Calculated properties

Compound & Symmetry & Theory & Cell volume per atom [Å³ per atom] & expt. \\
\hline
MoVSe₄ & Pmma & r2SCAN+D3(BJ) & 20.1 & - \\
rutile-type CaCl₂ & - & vdW-DF & 30.3 & CaCl2 (Pnnm): volume = 28.09 Å³/atom (diffraction) \\